{"formula": "SnAg₂Te₃", "sg": "No. 43", "xc": "r²SCAN+D3(BJ)", "computed largest energy gap near the Fermi level [eV]": 0.535, "measured": "SnAg2Te3 (phase not stated): band gap 0.08 eV (electrical)"}
{"formula": "Pd2SeS3", "sg": "P21", "xc": "HSE06", "computed largest energy gap near the Fermi level [eV]": 1.122, "computed electronic gap between occupied and empty levels [eV]": 1.122}
{"formula": "GaInSSe", "sg": "No. 12", "xc": "GW (G0W0@r²SCAN)", "computed largest energy gap near the Fermi level [eV]": 2.081, "computed electronic gap between occupied and empty levels [eV]": 2.081}
{"formula": "Mn₂GaLiO₆", "sg": "No. 146", "xc": "r2SCAN", "computed largest energy gap near the Fermi level [eV]": 1.341, "computed electronic gap between occupied and empty levels [eV]": 1.341}
{"formula": "Al₂Ga₄P₃As₃", "sg": "No. 6", "case": "neutral Ga-on-Al antisite (site 2 of 2), 24-atom cell", "xc": "PBE0@PBE", "computed largest energy gap near the Fermi level [eV]": 2.612, "computed electronic gap between occupied and empty levels [eV]": 2.612}
{"formula": "orthorhombic MgGeN2", "sg": "Pna21", "case": "Pd substituting for Ge, 1 in 8", "xc": "TM", "computed largest energy gap near the Fermi level [eV]": 1.029, "computed electronic gap between occupied and empty levels [eV]": 0.383, "measured": "MgGeN2 (Pna21): band gap 4.28 eV (film, optical transmittance)"}
{"formula": "Pt₂SnS₄Se₂", "sg": "No. 156", "xc": "revM11", "computed largest energy gap near the Fermi level [eV]": 5.168, "computed electronic gap between occupied and empty levels [eV]": 5.168}
{"formula": "Na5NpO6", "sg": "C2/m", "case": "neutral Np-on-Na antisite (site 2 of 3), 36-atom cell", "xc": "PBEsol", "computed largest energy gap near the Fermi level [eV]": 1.389, "computed electronic gap between occupied and empty levels [eV]": 0.000}